DFT results

| crystal | method | volume [Å³/atom] | lab value |
|---|---|---|---|
| wurtzite aluminum nitride | DFT-PBEsol | 10.5 | volume = 10.43 Å³/atom (diffraction) |